Calculated properties

rev-vdW-DF2 predicts that tetragonal FeAcSrO4 (space group I4mm) (UUD spin structure) has a net spin moment of 0.14 Bohr magnetons per atom.

DFT (LDA) predicts that L12 CrPd3 (space group Pm-3m) has a net spin moment of 0.00 Bohr magnetons per atom.

DFT-PBEsol gives rhombohedral TiInTlKCl6 (space group R3) ((11-20) biaxial strain, ε = +1%) a net spin moment of 0.10 Bohr magnetons per atom.

WC predicts that Fe2Au6Li (space group C2/m) has a net spin moment of 0.71 Bohr magnetons per atom.

DFT-r2SCAN gives hexagonal GaAgU (space group P63/mmc) a net spin moment of 1.07 Bohr magnetons per atom.

PBEsol+SOC predicts that tetragonal Ir2UGe2 (space group I4/mmm) ((001) biaxial strain, ε = +3%) (remark: not the ground state; doubtful) has a net spin moment of 0.32 Bohr magnetons per atom.

DFT-PBEsol predicts that CoCuAuNi2 (space group P4mm) (-0.8% biaxial strain in the (001) plane) has a net spin moment of 0.50 Bohr magnetons per atom.

DFT-PBEsol gives triclinic Pt14CrNb (space group P-1) a net spin moment of 0.11 Bohr magnetons per atom.

DFT-r2SCAN predicts that triclinic V3Cr2Ba5O14 (space group P1) has a net spin moment of 0.21 Bohr magnetons per atom.

DFT-PBEsol predicts that tetragonal Mn2PdCoFe4 (space group I4/mmm) (remark: doubtful) has a net spin moment of 0.72 Bohr magnetons per atom.

BLYP predicts that tetragonal FeW4 (space group I4/m) (same cell size and shape as Cr4Fe) has a net spin moment of 0.22 Bohr magnetons per atom.

DFT-r2SCAN predicts that monoclinic WMnLaO6 (space group Cc) has a net spin moment of 0.44 Bohr magnetons per atom.

DFT-PBEsol gives UMn2Ge2 (space group I4/mmm) (+3.6% biaxial strain in the (001) plane) (remark: doubtful) a net spin moment of 1.07 Bohr magnetons per atom. Experiment gives unstrained UMn2Ge2 (I4/mmm) a saturation moment per atom of 1.23 μB (single crystal, pulsed-field magnetisation along the easy c axis).

DFT-r2SCAN predicts that tetragonal CoIr4Hf5 (space group P4/mmm) (remark: not the ground state) has a net spin moment of 0.17 Bohr magnetons per atom.

optB86b-vdW+SOC predicts that hexagonal Al3AgTi2 (space group P63/mmc) has a net spin moment of 0.15 Bohr magnetons per atom.

rVV10 predicts that ZrTiVS6 (space group Cm) (on the lattice of ZrTiVSe6) has a net spin moment of 0.11 Bohr magnetons per atom.

DFT-PBEsol predicts that hexagonal SnPt2U (space group P63/mmc) ((0001) biaxial strain, ε = +1.6%) has a net spin moment of 0.32 Bohr magnetons per atom.

DFT-HSE06 gives monoclinic VIn2F6 (space group C2/m) (in the ferromagnetic phase) a net spin moment of 0.11 Bohr magnetons per atom.

DFT-r2SCAN gives Heusler SnMnCu2 (two-up, two-down spin sequence) a net spin moment of 0.00 Bohr magnetons per atom. When SnMnCu2 (Fm-3m) is measured, the saturation moment per atom is 1.02 μB.

HSE06+SOC predicts that cubic MnRb2Cl6 (space group Fm-3m) (spin-parallel state) has a net spin moment of 0.33 Bohr magnetons per atom.

DFT-r2SCAN gives rhombohedral Mn3CrHf2 (space group R-3m) ((10-10) biaxial strain, ε = +1.2%) (remark: doubtful) a net spin moment of 0.53 Bohr magnetons per atom.

TPSS gives layered LiNiO2 (space group R-3m) a net spin moment of 0.25 Bohr magnetons per atom.

DFT-r2SCAN predicts that Ba2FeTaO6 (space group P4/mmm) (P4/mmm order with 67% unlike pairs) (remark: not the ground state) has a net spin moment of 0.50 Bohr magnetons per atom.

HISS gives hexagonal PdFeS2 (space group P-6m2) (4 GPa) a net spin moment of 0.77 Bohr magnetons per atom.